First-principles data

| formula | symmetry | system | theory | remark | volume [Å³/atom] | measured |
|---|---|---|---|---|---|---|
| CGePb$_{2}$ | P6$_{3}$mc | - | PET-OMat-S (machine-learned potential) | - | 26 | - |
| lithium silver phosphide (Li$_{2}$AgP) | Cmcm | - | DFT (PBE) | - | 17 | - |
| CoCu3Al3 | R3m | +2.4% biaxial strain in the (0001) plane | EAM (force field) | doubtful: it relaxed to a cell whose proportions differ from the given one's by over 8% | 14 | - |
| Au$_{5}$Sn intermetallic | R32 | +0.75% biaxial strain in the (0001) plane | DFT (PBEsol) | doubtful: the k-mesh, or the interpolation on it, may be too coarse | 18 | unstrained Au5Sn (R32): volume = 17.88 Å³/atom (diffraction) |
| As$_{3}$In$_{4}$P | Pmm2 | - | GFN1-xTB (tight binding) | - | 28 | - |
| O$_{3}$Sb$_{2}$ | P4$_{2}$/mcm | - | DFT (PBEsol) | - | 15 | O3Sb2 (Fd-3m): volume = 17.34 Å³/atom (diffraction) |
| AuCK$_{5}$S | R3m | - | PBE+D3(BJ) | - | 36 | - |
| Ag$_{2}$InSn intermetallic | P3m1 | - | DFT (PBEsol) | - | 21 | - |
| chromium aluminum hafnium nitride (CrAlHfN$_{3}$) | I4mm | - | SCAN | doubtful: the cell isn't fully relaxed | 10 | - |
| Al$_{2}$AsGa$_{2}$P$_{3}$ | Amm2 | -2.4% uniaxial strain along [010] | DFT (PBE) | - | 21 | - |
| Y2Sc3N5 | C2/m | +1.6% uniaxial strain along [100] | DFT (PBEsol) | - | 13 | - |
| HfV2H4 | I41/a | - | PET-OMat-S (machine-learned potential) | - | 8 | - |
| CoSe | P63/mmc | at 8 GPa | vdW-DF-C09 | - | 14 | CoSe (P63/mmc) at ambient pressure: volume = 15.12 Å³/atom (diffraction) |
| Ba$_{4}$GeIn$_{2}$Mg$_{2}$Si$_{3}$ | Fmm2 | +1% uniaxial strain along [001] | PET-OMAD-S (machine-learned potential) | - | 30 | - |
| La2ZnHfO6 | Fm-3m | - | DFT (PBEsol) | - | 13 | - |
| magnesium zinc oxide (MgZn$_{2}$O$_{3}$) | Imm2 | +1% uniaxial strain along [010] | rigid-ion Morse (force field) | - | 12 | - |